| Crystal | Space group | Case | Theory | Calculated direct band gap [eV] | expt. |
|---|---|---|---|---|---|
| orthorhombic calcium metaniobate (CaNb2O6) | Pbcn, No. 60 | +0.75% biaxial strain in the (001) plane | PBE0@PBE | 6.526 | - |
| monoclinic SnGe2SiO8 | Pm, No. 6 | -4.5% uniaxial strain along [010], other dimensions held | rSCAN | 3.143 | - |
| alpha-PbO2-type tin dioxide | - | - | HSE | 3.066 | SnO2 (Pbcn): band gap = 3.74 eV (film, optical transmission) |
| trigonal lanthanum yttrium oxide (LaYO3) | P3m1, No. 156 | - | HSE03 | 5.715 | - |
| Li2HOI | Pnma | +3.6% shear strain between [100] and [010] | PBE0@PBE | 6.118 | - |
| orthorhombic Sn6S5Se | Amm2, No. 38 | - | optB88-vdW | 0.396 | - |
| monoclinic scandium tantalum chloride ScTaCl8 | P2, No. 3 | - | GGA-PBEsol | 1.990 | - |
| trigonal indium aluminum nitride In2AlN3 | P3m1, No. 156 | - | HSE06@PBE | 1.152 | - |
| CaAl2Si2-type Mg2BaAs2 | - | - | HSE | 2.066 | - |
| trigonal gallium aluminum nitride GaAlN2 | P3m1, No. 156 | +1.5% biaxial strain in the (10-10) plane, other dimensions held | HSE06@PBE | 3.618 | - |
| Mg3Zn4S3Se4 | Imm2 | -1.5% biaxial strain in the (001) plane | GGA-PBEsol | 1.804 | - |
| trigonal magnesium cadmium zinc oxide MgCdZn8O10 | P3m1, No. 156 | +2% uniaxial strain along [1-100] | GGA-PBEsol | 0.226 | - |
| InGaAl2Sb4 | Pm | -1% uniaxial strain along [001] | PBE0@PBE | 1.410 | - |
| trigonal hafnium disulfide (HfS2) | P-3m1, No. 164 | on the lattice of HfSe2 | HSE | 2.851 | - |
| K2TeO3 | P-3 | -1.5% biaxial strain in the (0001) plane | HSE06@PBE | 4.965 | - |
| monoclinic sodium carbonate | - | -1.5% biaxial strain in the (001) plane | r²SCAN | 4.915 | - |